DFT results

According to PET-MAD-S 1.6 (machine-learned potential), Zintl phase NaTl (+2% (110) biaxial strain) has a volume per atom of 27.0 Å3/atom. As measured, unstrained NaTl (Fd-3m) has a volume of 26.19 Å³/atom (diffraction).
At the rigid-ion Morse (force field) level, rutile GeO2 (-1% (100) biaxial strain) shows a volume per atom of 9.3 Å3/atom. Experimentally, unstrained GeO2 (P42/mnm) has a volume of 9.20 Å³/atom (diffraction).
According to GFN1-xTB (tight binding), WMo2S6 in P3m1 (-1% strain applied along the [11-20] axis) (remark: doubtful: it relaxed to a cell whose proportions differ from the given one's by over 8%) has a volume per atom of 17.2 Å3/atom.
At the PET-MAD-S 1.6 (machine-learned potential) level, AlB2N3 in P63mc (+0.5% (0001) biaxial strain) shows a volume per atom of 7.5 Å3/atom.